{"formula": "willemite-II silicon nitride", "observed": "Si3N4 (P63/m): volume 10.42 Å³/atom (diffraction)", "xc": "DFT-PBE", "cell volume per atom [Å^3/atom]": 9.8}